First-principles data

DFT-PBEsol run on GaAlAsN (Pmc21, no. 26) finished: lowest optical phonon at the zone centre (negative if imaginary) = 68.07 cm⁻¹
DFT-HSE06 run on TaNiGa (F-43m, no. 216), -2% equibiaxial strain in (001) finished: volume = 15.0 Å³/atom
DFT (LDA) run on L21 MnCo2Al finished: net magnetic moment = 1.00 μB/atom; vs expt.: saturation moment per atom 0.99 μB (polycrystal, 5 K, SQUID magnetometry)
DFT-PBEsol run on ordered AgZnInTe1.5Se1.5 (P1, no. 1) finished: volume = 28.3 Å³/atom
r²SCAN+SOC run on Au3Pd2 (I4/mmm, no. 139) finished: calculated band gap = 0.00 eV
DFT-r2SCAN run on brownmillerite Sr2In2O5, +2% strain along [001], no Poisson relaxation finished: energy relative to the unstrained cell = 3.317 meV/atom, uniaxial stress, positive in tension = 3.369 GPa
r²SCAN+D3(BJ) run on Pb2CdI6 (P-31m, no. 162), pressure: 3 GPa finished: lowest optical phonon at the zone centre (negative if imaginary) = 12.57 cm⁻¹
DFT-HSE06 run on HfVB4 (Pmma, no. 51), SL with (m, n) = (2, 2) (remark: doubtful: it includes the strain energy of another functional's geometry) finished: formation energy = -0.85 eV/atom
DFT-r2SCAN run on NaRhS2 (R-3m, no. 166) finished: lattice constant a = 3.609 Å, lattice constant c = 18.77 Å, density = 4.471 g/cm³, mean distance to the nearest neighbour = 2.512 Å
TM run on Pb2CdSSe2 (P-3m1, no. 164) finished: volume = 25.8 Å³/atom
DFT (LDA) run on Mg4ZnCdS6 (C2/m, no. 12), pressure: 20 GPa finished: volume = 14.7 Å³/atom
DFT-PBEsol run on CsInS2 (R-3m) finished: elastic constant C33 = 90.41 GPa, elastic constant C44 = 22.90 GPa, Poisson's ratio (Hill average) = 0.296, longitudinal speed of sound in a polycrystal = 3.928 km/s, transverse speed of sound in a polycrystal = 2.115 km/s, elastic Debye temperature = 236.7 K